crystal, symmetry, case, expt., functional, remark, magnetic moment [μB/atom]
NiSnF6, R-3, -2% uniaxial strain along [0001], -, vdW-DF-C09, doubtful: it relaxed to a cell whose proportions differ from the given one's by over 8%, 0.2
monoclinic SrGdO₄, Cm, same cell size and shape as SrLaO₄, -, LDA+U, "doubtful: the cells may be in different spin or electronic states, so their differences needn't come from the stated change", 1.0
ScNiF6, P-1, on the lattice of ScPtF6, -, HSE06 hybrid DFT, -, 0.4
cubic PtPdNi₄, F-43m, -, -, HISS, doubtful, 0.6
Er2BiTe, R-3m, -, -, GGA-PBEsol, -, 1.2
tetragonal CoNiAg, I4mm, -, -, r2SCAN meta-GGA, -, 0.9
rhombohedral SnVS₄, R3m, same cell size and shape as SnMoS₄, -, optB88-vdW, -, 0.1
Mn3HgTe4, P1, -1.5% uniaxial strain along [010], -, r2SCAN meta-GGA, -, 0.0
cubic MnNi₇, Fm-3m, -, -, TM, -, 1.0
trigonal TiRe₃S₆Te₂, P3m1, -, -, DFT-LDA, -, 0.0
γ′-Ni3Al, Pm-3m, +1.2% biaxial strain in the (110) plane, "unstrained Ni3Al (L12, Pm-3m): saturation moment per atom 0.0575 μB", HISS, -, 0.3
orthorhombic ScV₃O₄Br₄, Fmm2, -, -, r²SCAN+D3(BJ), -, 0.5
hexagonal Ni₂Ir, P-6m2, -, -, DFT-LDA, -, 0.3
orthorhombic Mn₂InGa₂, Cmmm, -, -, AM05, not the ground state, 1.1
2H-vanadium disulfide, -, -, -, LDA (VWN), -, 0.1
monoclinic Ni₃NCl₂I, Pm, -, -, AM05, -, 0.1
rhombohedral PtNi, R-3m, -, "Ni0.5Pt0.5 (alloy, Fm-3m): saturation moment per atom 0.22 μB (average moment per atom)", GGA-PBEsol, -, 0.5
monoclinic Cu₂CrScO₄, C2/m, -, -, AM05+U, -, 0.0
L12 Ni3Co, Pm-3m, +0.8% biaxial strain in the (001) plane, "unstrained Co0.25Ni0.75 (alloy, Fm-3m): saturation moment per atom 0.89 μB", GGA-PBEsol, -, 0.9
WRuCoNi, Pmmm, -, -, GGA-PBEsol, -, 0.2
hexagonal Ti₂CoS₃, P6₃22, -, -, WC, not the ground state, 0.5
monoclinic CoC₂N₂SeS, Cm, -, -, vdW-DF2, -, 0.1
tetragonal CoPdCu₂N, P4/mmm, "-4.5% (001) biaxial strain, out-of-plane dimension fixed", -, SCAN+rVV10, -, 0.3
orthorhombic Fe₂BiSbO₈, Immm, "uniaxial [100] strain of +2.4%, laterally clamped", -, r2SCAN meta-GGA, -, 0.0
rhombohedral CrNiO₃, R-3, -, -, r2SCAN meta-GGA, -, 0.0
cubic Ni₂In, Fd-3m, same cell size and shape as Cu₂In, -, GGA-PBEsol, -, 0.0
tetragonal vanadium diselenide, P4₂/mnm, -, -, DFT-LDA, -, 0.0
hexagonal vanadium ditelluride, P-6m2, -, -, SOGGA, -, 0.3
rhombohedral NbAgCo₃Ni, R3m, (0001) plane strained biaxially by +1.5%, -, r²SCAN+SOC, -, 0.7
cubic FeRhCoSi, F-43m, [001] axis strained uniaxially by -2%, -, HSE12s, -, 1.5
Ti4CuHg3, I4/mmm, -, -, PBEsol+SOC, -, 0.3
orthorhombic TiCrSn₂O₈, Immm, -, -, DFT-LDA, -, 0.2